PbCo7F16 (C2); r2SCAN+U; volume per atom 12.3 Å³/atom
BiSb (R3m); r2SCAN+D4; volume per atom 33.4 Å³/atom
Ca1 Hf1 Te6 Y2 (C2/m, #12); DFT-r2SCAN; volume per atom 34.5 Å³/atom
F1 N1 O4 Y4 (P$\bar{3}$m1, #164); r2SCAN+rVV10; volume per atom 14.0 Å³/atom
K5 N5 O1 Ti3 (C2, #5); DFT-r2SCAN; volume per atom 19.2 Å³/atom
Al2 F2 Ge1 O4 (P4$_{2}$/mnm, #136); DFT-r2SCAN; volume per atom 9.2 Å³/atom [observed: Al2 F2 Ge1 O4 (Pnma): volume = 10.11 Å³/atom (302 K, diffraction)]
Ac2ZnO4 (P42/ncm); DFT-r2SCAN; volume per atom 15.0 Å³/atom
Ba4HgFe3(SO4)8 (P-3); r2SCAN+U; volume per atom 13.9 Å³/atom
Fe2MoO6 (P42/mnm); r2SCAN+U; volume per atom 10.7 Å³/atom
Ir1 O4 Y1 (P2$_{1}$/c, #14); DFT-r2SCAN; volume per atom 12.1 Å³/atom
Ba3 H2 O6 Si2 (Pmn2$_{1}$, #31); r2SCAN+rVV10; volume per atom 17.2 Å³/atom
Cd3 In1 Mg8 Te12 (P1, #1); HSEsol; volume per atom 33.7 Å³/atom